{"formula": "gallium lead silicide (Ga4PbSi)", "sg": "R3m, No. 160", "case": "Cd_Pb, substituted fraction x = 1/4", "xc": "DFT-PBEsol", "unit-cell edge length a [Å]": 3.840, "cell length c [Å]": 28.77, "average nearest-neighbor distance at the 7-coordinate dopant site [Å]": 2.949, "relative change in volume per atom [%]": -1.664}
{"formula": "indium gallium aluminum arsenide (InGaAlAs3)", "sg": "P3m1, No. 156", "xc": "DFT-r2SCAN", "unit-cell edge length a [Å]": 4.109, "cell length c [Å]": 10.10}
{"formula": "theta-TaN", "sg": "P-6m2", "observed": "a = 2.936, c = 2.885 Å (B_h); TaN (phase not stated): density = 13.7 g/cm³", "xc": "DFT-PBE", "unit-cell edge length a [Å]": 2.950, "cell length c [Å]": 2.898, "density [g cm⁻³]": 14.83, "mean nearest-neighbour (NN) spacing [Å]": 2.236, "minimum atomic pair distance r_min [Å]": 2.236}
{"formula": "AgTlI2", "sg": "I4/mcm", "observed": "a = 8.34, c = 7.66 Å (diffraction)", "xc": "DFT-PBEsol", "unit-cell edge length a [Å]": 8.206, "cell length c [Å]": 7.574, "density [g cm⁻³]": 7.372, "mean nearest-neighbour (NN) spacing [Å]": 3.009, "mean nearest-neighbour (NN) distance of thallium for a coordination number of 14 [Å]": 3.745}
{"formula": "Au5Sn", "sg": "R32", "case": "Ga substituting for Sn, 1 in 4", "xc": "DFT-PBEsol", "unit-cell edge length a [Å]": 5.021, "cell length c [Å]": 14.52, "average nearest-neighbor distance at the 12-coordinate dopant site [Å]": 2.879, "relative change in volume per atom [%]": -1.355}
{"formula": "OsAl2 intermetallic", "sg": "I4/mmm, No. 139", "case": "Ge_Al, -1.6% (001) epitaxial strain, dopant fraction 1/32", "xc": "DFT-PBE", "unit-cell edge length a [Å]": 3.133, "cell length c [Å]": 8.436, "average nearest-neighbor distance at the 14-coordinate dopant site [Å]": 2.810, "relative change in volume per atom [%]": -0.058}
{"formula": "ordered Cd0.25Zn0.75O", "sg": "P3m1, No. 156", "case": "Al_Zn (site 1 of 6), 16.7% Al-doped", "xc": "DFT-r2SCAN", "unit-cell edge length a [Å]": 3.268, "average nearest-neighbor distance at the 4-coordinate dopant site [Å]": 1.872, "relative change in volume per atom [%]": -2.580}
{"formula": "magnesium vanadium bromide (Mg2VBr6)", "sg": "P-31m, No. 162", "case": "Mn_Mg, substituted fraction x = 1/6", "xc": "DFT-PBEsol", "unit-cell edge length a [Å]": 6.542, "cell length c [Å]": 5.930, "average nearest-neighbor distance at the 6-coordinate dopant site [Å]": 2.637, "relative change in volume per atom [%]": -0.154}
{"formula": "SnGe", "sg": "P63mc", "case": "P substituting for Ge, 5.56% P", "xc": "DFT-r2SCAN", "unit-cell edge length a [Å]": 4.335, "cell length c [Å]": 7.082, "average nearest-neighbor distance at the 4-coordinate dopant site [Å]": 2.644, "relative change in volume per atom [%]": 0.140}
{"formula": "GeSi2", "sg": "P-1, No. 2", "xc": "DFT-PBE", "unit-cell edge length a [Å]": 3.939, "length of lattice vector b [Å]": 6.812, "cell length c [Å]": 10.40}
{"formula": "ordered Hg0.5Zn0.5Se0.5Te0.5", "sg": "P3m1, No. 156", "xc": "DFT-r2SCAN", "unit-cell edge length a [Å]": 4.304, "cell length c [Å]": 7.208, "density [g cm⁻³]": 6.786, "mean nearest-neighbour (NN) spacing [Å]": 2.609, "minimum atomic pair distance r_min [Å]": 2.573}
{"formula": "ordered Hf0.5Ti0.5N", "sg": "Pmmm, No. 47", "case": "C_N (next to 2 Hf and 4 Ti), in-plane biaxial strain of +0.5%, (100) orientation (pseudocubic {110}), 1-in-16 substitution", "xc": "DFT-PBEsol", "unit-cell edge length a [Å]": 3.088, "length of lattice vector b [Å]": 3.111, "cell length c [Å]": 4.389, "average nearest-neighbor distance at the 6-coordinate dopant site [Å]": 2.165, "relative change in volume per atom [%]": 0.216}
{"formula": "ordered SnSe0.5S1.5", "sg": "R-3m, No. 166", "case": "Te_S, substituted fraction x = 1/12", "xc": "DFT-PBE", "unit-cell edge length a [Å]": 7.686, "cell length c [Å]": 18.39, "average nearest-neighbor distance at the 3-coordinate dopant site [Å]": 2.910, "relative change in volume per atom [%]": 2.605}
{"formula": "BiSb3S2Te4", "sg": "Cm, No. 8", "case": "Mg_Sb (site 3 of 3), substituted fraction x = 1/9", "xc": "PBE+D3(BJ)", "unit-cell edge length a [Å]": 7.168, "length of lattice vector b [Å]": 4.137, "cell length c [Å]": 19.48, "average nearest-neighbor distance at the 3-coordinate dopant site [Å]": 2.563, "relative change in volume per atom [%]": -1.451}
{"formula": "hafnium niobium nitride (HfNbN2)", "sg": "P-6m2, No. 187", "case": "W_Nb, 25% W-doped", "xc": "DFT-PBE", "unit-cell edge length a [Å]": 3.028, "cell length c [Å]": 5.588, "average nearest-neighbor distance at the 6-coordinate dopant site [Å]": 2.183, "relative change in volume per atom [%]": -0.756}
{"formula": "zirconium selenide (ZrSe2)", "sg": "P-3m1, No. 164", "case": "at a (0001) biaxial strain of +0.75%", "observed": "unstrained ZrSe2 (octahedral coordination, P-3m1): a = 3.77, c = 6.138 Å", "xc": "PBE+D3(BJ)", "unit-cell edge length a [Å]": 3.768, "cell length c [Å]": 6.017}
{"formula": "gadolinium iron antimonide (GdFe2Sb2)", "sg": "I4/mmm, No. 139", "xc": "DFT-PBE", "unit-cell edge length a [Å]": 3.921, "cell length c [Å]": 13.74, "density [g cm⁻³]": 8.057, "mean nearest-neighbour (NN) spacing [Å]": 2.755, "minimum atomic pair distance r_min [Å]": 2.633}
{"formula": "scandium gallium nitride (Sc5GaN6)", "sg": "P4/mmm, No. 123", "xc": "DFT-PBEsol", "unit-cell edge length a [Å]": 3.147, "cell length c [Å]": 13.27}
{"formula": "silver phosphide (AgP2)", "sg": "P21/c, No. 14", "case": "Ge_P (5-fold site), substituted fraction x = 1/16", "xc": "DFT-PBEsol", "unit-cell edge length a [Å]": 6.289, "length of lattice vector b [Å]": 4.992, "cell length c [Å]": 7.735, "average nearest-neighbor distance at the 5-coordinate dopant site [Å]": 2.471, "relative change in volume per atom [%]": 0.334}
{"formula": "wurtzite ZnS", "sg": "P63mc, No. 186", "case": "Se_S, substituted fraction x = 1/18", "xc": "DFT-PBE", "unit-cell edge length a [Å]": 3.854, "cell length c [Å]": 6.320, "average nearest-neighbor distance at the 4-coordinate dopant site [Å]": 2.448, "relative change in volume per atom [%]": 0.870}
{"formula": "wurtzite ZnO", "sg": "P63mc, No. 186", "case": "N_O, 5.56% N-doped", "xc": "DFT-PBEsol", "unit-cell edge length a [Å]": 3.224, "cell length c [Å]": 5.235, "average nearest-neighbor distance at the 4-coordinate dopant site [Å]": 1.926, "relative change in volume per atom [%]": -0.091}
{"formula": "MgCdSSe", "sg": "P3m1", "case": "Sb substituting for Mg, 1 in 9", "xc": "DFT-PBEsol", "unit-cell edge length a [Å]": 4.182, "cell length c [Å]": 6.844, "average nearest-neighbor distance at the 4-coordinate dopant site [Å]": 2.781, "relative change in volume per atom [%]": 1.934}
{"formula": "ordered CdSe0.5Te0.5", "sg": "P-4m2, No. 115", "xc": "DFT-PBE", "unit-cell edge length a [Å]": 4.537, "cell length c [Å]": 6.399}
{"formula": "titanium tin selenide (TiSn2Se6)", "sg": "P-3m1, No. 164", "xc": "PBE+D3(BJ)", "unit-cell edge length a [Å]": 3.741, "cell length c [Å]": 17.81}
{"formula": "manganese aluminum oxide (MnAlO3)", "sg": "P-1, No. 2", "xc": "DFT-r2SCAN", "unit-cell edge length a [Å]": 4.778, "length of lattice vector b [Å]": 4.908, "cell length c [Å]": 5.160}
{"formula": "KAu4Sn2 intermetallic", "sg": "I4/mcm, No. 140", "xc": "DFT-r2SCAN", "unit-cell edge length a [Å]": 9.011, "cell length c [Å]": 8.212}
{"formula": "TaSeTe", "sg": "P-6m2", "case": "Nb substituting for Ta (next to 6 Te), 1 in 8", "xc": "rev-vdW-DF2", "unit-cell edge length a [Å]": 3.537, "cell length c [Å]": 13.51, "average nearest-neighbor distance at the 6-coordinate dopant site [Å]": 2.807, "relative change in volume per atom [%]": -0.106}
{"formula": "zinc aluminum carbide (ZnAl3C3)", "sg": "R3m, No. 160", "xc": "DFT-PBEsol", "unit-cell edge length a [Å]": 3.379, "cell length c [Å]": 24.75, "density [g cm⁻³]": 3.712, "mean nearest-neighbour (NN) spacing [Å]": 1.990, "minimum atomic pair distance r_min [Å]": 1.969}
{"formula": "HfSiC2", "sg": "Cmc21, No. 36", "case": "Ga_Si, biaxially strained by +1.5% in the ordered crystal's own (10-10) plane, 1 out of 8", "xc": "DFT-PBEsol", "unit-cell edge length a [Å]": 3.396, "length of lattice vector b [Å]": 5.756, "cell length c [Å]": 10.87, "average nearest-neighbor distance at the 4-coordinate dopant site [Å]": 2.095, "relative change in volume per atom [%]": 0.546}
{"formula": "cubic CdSe", "sg": "F-43m, No. 216", "observed": "a = 6.052 Å (zincblende, 300 K)", "xc": "DFT-PBE", "unit-cell edge length a [Å]": 6.201}
{"formula": "indium gallium aluminum antimonide (In3Ga2AlSb6)", "sg": "P1, No. 1", "xc": "DFT-PBEsol", "unit-cell edge length a [Å]": 4.467, "length of lattice vector b [Å]": 7.772, "cell length c [Å]": 11.84}
{"formula": "Ga2AlN3", "sg": "P3m1", "case": "Sn substituting for Al (site 2 of 2), 25% Sn", "xc": "DFT-PBE", "unit-cell edge length a [Å]": 3.213, "cell length c [Å]": 15.93, "average nearest-neighbor distance at the 4-coordinate dopant site [Å]": 2.205, "relative change in volume per atom [%]": 4.231}